Simulation summary

When K4Au2PSb (Amm2, no. 38) is calculated with PBEsol, the average volume per atom is 30.3 A^3/atom. When the Fe-Co-Pd compound Fe2Co3Pd3 (P-1, no. 2) is calculated with EAM (force field), the average volume per atom is 12.7 A^3/atom. When Ti3Ge (Cmcm) is calculated with r2SCAN, the average volume per atom is 16.0 A^3/atom. When the Sc-Pd-Al-Ga compound Sc3Pd2Al2Ga2 (Pm, no. 6) is calculated with PBEsol, the average volume per atom is 17.3 A^3/atom. We ran r2SCAN on Ba4AsBr5 (Immm, no. 71) and found that its average volume per atom is 40.7 A^3/atom. When CaRhSi (calcium rhodium silicide) (P4/nmm, no. 129) is calculated with PBEsol, the average volume per atom is 19.1 A^3/atom. We ran LDA on Li4BaSrO4 (lithium barium strontium oxide) (C2/m, no. 12) and found that its average volume per atom is 12.5 A^3/atom. We ran PET-OMat-S (machine-learned potential) on the Co-Pt-Zn compound CoPtZn2 (Fm-3m, no. 225) and found that its average volume per atom is 13.3 A^3/atom. We ran PBEsol on the Ti-Mn-Co compound Ti5Mn4Co (P4/mmm, no. 123) and found that its average volume per atom is 12.7 A^3/atom. We ran optPBE-vdW on BN (boron nitride) (P-6m2, no. 187) and found that its average volume per atom is 9.2 A^3/atom. When BN (F-43m) is measured, the volume is 5.91 Å³/atom (diffraction). We ran LDA on Li8Be4Sn3Ge (P-43m) and found that its average volume per atom is 13.4 A^3/atom. We ran PBEsol on Ti6FeCo (C2/m) and found that its average volume per atom is 14.3 A^3/atom.